When cubic Ta6AgAl in Pm-3 (biaxial ε_∥ = +1.5%, (001) plane) is calculated with PET-OMat-S (machine-learned potential), the volume is 18 Å³/atom.
When zinc-blende InP in F-43m (+0.5% biaxial strain in the (001) plane) is calculated with PBEsol+D3(BJ), the volume is 25 Å³/atom. When unstrained InP (F-43m) is measured, the volume is 25.41 Å³/atom (diffraction).
We ran HSE06@PBE on InGaN2 in P-4m2 (+3% uniaxial strain along [001]) and found that its calculated smallest direct gap is 1.246 eV. Experimentally, In0.5Ga0.5N (alloy, wurtzite, P63mc) has a band gap of 1.75 eV (film, 295 K, optical absorption).
When orthorhombic Mg3Hf2O7 in Cmc2_1 (biaxial ε_∥ = +4.5%, (001) plane) is calculated with LAK (remark: doubtful), the hole mass (harmonic mean over directions) is 1.247 m_e.
We ran GW (G0W0@PBE) on trigonal Ge5Si in P3m1 (1.5 GPa) and found that its calculated smallest direct gap is 1.073 eV.
We ran GFN1-xTB (tight binding) on Al5PAs4 in R3m (remark: without LO-TO splitting) and found that its highest zone-center phonon frequency is 418 cm-1.
We ran mBJ on orthorhombic TlGaPAs in Pmm2 (remark: doubtful: the gap is so narrow that the bands may be inverted) and found that its mean electron effective mass is 0.03 m_e.
We ran SevenNet-0+D3(BJ) (machine-learned potential) on rhombohedral ordered BiSbS1.5Te1.5 in R3m (biaxial ε_∥ = +1%, (001) plane) and found that its volume is 29 Å³/atom.
When monoclinic InGaS3 in C2/m (biaxially strained by +1% in the (001) plane, cell otherwise fixed) is calculated with r2SCAN, the mean electron effective mass is 0.15 m_e.
We ran MACE-MPA-0 (machine-learned potential) on lacunar spinel Mo4AlS8 in F-43m (biaxial ε_∥ = +0.75%, (001) plane) and found that its volume is 18 Å³/atom. In the lab, unstrained Mo4AlS8 (F-43m) shows a volume of 17.65 Å³/atom (diffraction).
When Sc5InN6 in P2/m (+0.8% biaxial strain in the (001) plane) is calculated with r2SCAN, the mean electron effective mass is 0.33 m_e.
When PbTa2O6 in Pnma (+1.6% uniaxial strain along [001]) is calculated with PBEsol, the longest distance from Pb to its first shell of neighbours is 2.769 Å and the mean transverse strain is -0.523 %.